First-principles data

| Formula | Symmetry | Case | Functional | Remark | Result | measured |
|---|---|---|---|---|---|---|
| Nb4Rh | I4/m | - | DFT (PBEsol) | - | energy of formation -0.20 eV per atom | - |
| MoNb2W3 | P4/mmm | - | HISS | - | theoretical band gap 0.00 eV | - |
| trigonal NiCu3Ag2 | P-3m1, trigonal | uniaxially strained by +2% along [0001] | DFT (PBEsol) | without LO-TO splitting | top optical phonon 262 cm⁻¹ | - |
| monoclinic Hf2Zr2TiCrN6 | C2, monoclinic | - | hybrid DFT (HSE06) | not the ground state; doubtful: a missing or small moment may come from starting with too little spin, or none | energy of mixing from HfZrTiN3 and HfZrCrN3 in the Imm2 structure 0.423 meV/atom | - |
| In2Ga2Se3S | Pm | - | DFT (r2SCAN) | - | hole mass (harmonic mean over directions) 0.654 m_e; highest zone-centre vibration of the computed cell 395.7 cm⁻¹; energy of mixing from InGaS2 and InGaSe2 in the P21/m structure -0.674 meV/atom | - |
| L12 PtCu3 | - | - | DFT (r2SCAN) | - | lattice constant a 3.684 Å; density 12.81 g/cm³; mean distance to the nearest neighbour 2.605 Å; shortest distance from Pt to its first shell of neighbours 2.605 Å; longest distance from Pt to its first shell of neighbours 2.605 Å | a = 3.717 Å (cubic) |
| trigonal Ga2AlN3 | P31m, trigonal | - | r2SCAN+D3(BJ) | doubtful: it includes the strain energy of another functional's geometry | energy of formation -1.06 eV per atom | - |
| Mg2Co3Ga | R-3m | +1% biaxial strain in the (0001) plane | hybrid DFT (HSE06) | doubtful | volume 15.4 Å³ per atom | - |
| monoclinic CdMg2S3 | Cc, monoclinic | - | DFT (PBEsol) | - | static permittivity 7.5 | - |
| cubic LuCu2 | Fd-3m, cubic | - | DFT (r2SCAN) | - | density 10.54 g/cm³; mean distance to the nearest neighbour 2.710 Å; lattice constant a 7.248 Å; mean distance from the Cu site to its 6 nearest neighbours 2.563 Å | - |
| cubic InAl2Sn | Fm-3m, cubic | lattice parameters set to InGa2Sn values | hybrid DFT (HSE06) | doubtful | density of states within about 0.2 eV of the Fermi level 0.486 states/eV per atom; mean Fermi velocity 10.53 10⁵ m/s | - |
| trigonal Ga3AlP2Sb2 | P3m1, trigonal | - | DFT (PBEsol) | - | elastic Debye temperature 314.6 K | - |
| monoclinic K6F4BrCl | C2/m, monoclinic | - | DFT (r2SCAN) | - | energy of formation -2.64 eV per atom | - |
| tetragonal Na2ZnSiTe4 | I-4, tetragonal | - | DFT (PBEsol) | - | energy of formation -0.46 eV per atom | - |
| tetragonal lithium niobate (LiNbO3) | P4mm, tetragonal | - | DFT (PBEsol) | - | volume 12.4 Å³ per atom | LiNbO3 (R3c): volume 10.62 Å³/atom (293 K, diffraction) |
| Ru2CuPtO8 | Immm | -0.5% biaxial strain in the (100) plane | DFT (r2SCAN) | - | lattice constant a 6.258 Å; lattice constant b 6.242 Å; lattice constant c 6.352 Å; density 7.880 g/cm³; mean distance to the nearest neighbour 1.914 Å; shortest distance from O to its first shell of neighbours 1.865 Å | - |
| LaY2Cd | P4/mmm | - | hybrid DFT (HSE06) | doubtful: it includes the strain energy of another functional's geometry | energy of formation -0.19 eV per atom | - |
| tetragonal AgCuZnSiTe4 | I-4, tetragonal | - | PET-MAD-S 1.6 (machine-learned potential) | - | volume 28.3 Å³ per atom | - |
| Au2Al2Se3Te | C2 | - | OFR2 | - | volume 25.0 Å³ per atom | - |
| hexagonal TeAsBr | P63mc, hexagonal | - | MACE-MPA-0+D3(BJ) (machine-learned potential) | - | volume 29.9 Å³ per atom | - |
| tetragonal InBN2 | P-4m2, tetragonal | - | DFT (PBEsol) | - | mean electron mass 0.16 electron masses | - |
| trigonal NbTi5C6 | P-3m1, trigonal | - | DFT (r2SCAN) | - | volume 10.3 Å³ per atom | - |
| triclinic CaTlSbBr3Cl3 | P1, triclinic | - | DFT (r2SCAN) | - | hole mass (harmonic mean over directions) 1.691 m_e; highest zone-centre vibration of the computed cell 238.5 cm⁻¹; energy of mixing from CaTlSbCl6 and CaTlSbBr6 in the P312 structure -0.832 meV/atom | - |
| rhombohedral SnGe4 | R3m, rhombohedral | uniaxially strained by -1.6% along [0001] | hybrid DFT (HSE06) | - | theoretical band gap 0.00 eV | - |
| trigonal Be2Cd2S3Se | P3m1, trigonal | - | DFT (PBEsol) | without LO-TO splitting | top optical phonon 607 cm⁻¹ | - |
| CdZn3Se3Te | Pmm2 | - | DFT (LDA) | - | transverse speed of sound in a polycrystal 2.104 km/s; elastic Debye temperature 241.6 K | - |
| rhombohedral NaSc2NbO6 | R3, rhombohedral | - | DFT (r2SCAN) | - | volume 12.1 Å³ per atom | - |
| CaAs2 | C2/m | - | rVV10 | doubtful: it includes the strain energy of another functional's geometry | energy of formation -0.62 eV per atom | - |
| SrCaZn | P4/nmm | - | hybrid DFT (HSE06) | - | volume 36.3 Å³ per atom | - |
| orthorhombic LaYMn2Fe2P4 | C222, orthorhombic | - | DFT (PBEsol) | - | lowest optical phonon at the zone centre (negative if imaginary) 131.6 cm⁻¹ | - |
| B3 magnesium selenide | - | (001) plane strained biaxially by +0.8% | DD-r2SCANH | - | theoretical band gap 4.41 eV | unstrained MgSe (zinc blende, F-43m): band gap 4.05 eV (300 K) |
| cubic MgScZn2 | Fm-3m, cubic | - | DFT (PBEsol) | - | resistivity at 300 K 10.0 μΩ cm | - |